At the hybrid DFT (HSE06) level, trigonal Zn3Mg3Se4Te2 (P3m1) shows a volume of 26.8 Å3/atom.
According to DFT (r2SCAN), monoclinic GaNi4Y4 (C2/m) has a volume of 19.2 Å3/atom.
At the MS0 level, tetragonal Pb4SbAsBr2 (I-4m2) ((001) in-plane biaxial strain of +1.5%) shows a volume of 33.1 Å3/atom.
When unstrained GaFe3 (Pm-3m) is measured, the volume is 12.45 Å³/atom (diffraction). According to MACE-MPA-0 (machine-learned potential), L12 GaFe3 (Pm-3m) (+2% uniaxial strain parallel to [110]) has a volume of 12.3 Å3/atom.
According to DFT (r2SCAN), monoclinic SnCdPb2Se2S2 (Pm) ((100) in-plane biaxial strain of -1.6%) has a volume of 25.4 Å3/atom.
According to DFT (r2SCAN), trigonal LuY3La2O9 (P3m1) ((10-10) in-plane biaxial strain of -0.8%) has a volume of 14.3 Å3/atom.
According to MACE-MPA-0 (machine-learned potential), tetragonal Bi2MgO6 (P-421m) has a volume of 13.8 Å3/atom.
At the hybrid DFT (HSE06) level, tetragonal Ni4MnGe6 (I-42m) shows a volume of 15.0 Å3/atom.
At the MACE-MPA-0 (machine-learned potential) level, orthorhombic AlSn5Co6 (Cmmm) ((010) in-plane biaxial strain of +2.4%) shows a volume of 14.9 Å3/atom.
In experiments on unstrained NbSi2 (P6222), the volume is 14.60 Å³/atom (diffraction). At the DFT (PBEsol) level, hexagonal niobium disilicide ((10-10) in-plane biaxial strain of +3%) shows a volume of 15.1 Å3/atom.
At the rigid-ion Morse (force field) level, orthorhombic Ti2ZrBa3O9 (Amm2) ((001) in-plane biaxial strain of -0.5%) (remark: doubtful) shows a volume of 13.4 Å3/atom.
At the AM05 level, tetragonal Sn4PtNiFe2Nb4 (I-4) shows a volume of 18.0 Å3/atom.
At the DFT (r2SCAN) level, rhombohedral TaNi2LaO6 (R3) shows a volume of 11.7 Å3/atom.
At the PET-OMat-S (machine-learned potential) level, orthorhombic Al3Ti2W (Amm2) shows a volume of 15.9 Å3/atom.
At the DFT (r2SCAN) level, Li4SnS4 (I-42m) shows a volume of 21.9 Å3/atom.
At the DFT (r2SCAN) level, monoclinic Al4Ga2P3As3 (Cm) shows a volume of 21.6 Å3/atom.
According to DFT (r2SCAN), Cu6AlGe (P4/mmm) has a volume of 12.2 Å3/atom.
At the DFT (PBEsol) level, Hf2Zr2Al3 (P6/mmm) (-1% biaxial strain in the (0001) plane) shows a volume of 18.8 Å3/atom.
At the DFT (r2SCAN) level, cubic TaZrK2O6 (Fm-3m) ((001) in-plane biaxial strain of +1.5%) shows a volume of 14.0 Å3/atom.
At the SevenNet-0 (machine-learned potential) level, monoclinic SrN (strontium mononitride) (C2/m) shows a volume of 21.9 Å3/atom.
At the DFT (r2SCAN) level, tetragonal ReTa8 (I4/mmm) shows a volume of 17.6 Å3/atom.
At the DFT (PBEsol) level, orthorhombic AgAuTi2 (Pmm2) shows a volume of 16.4 Å3/atom.
According to DFT (r2SCAN), trigonal Zn6IrCdBa (P3m1) has a volume of 18.7 Å3/atom.
At the DFT (PBEsol) level, orthorhombic ordered Cd0.5Mg0.5Se (Cmc21) shows a volume of 25.3 Å3/atom.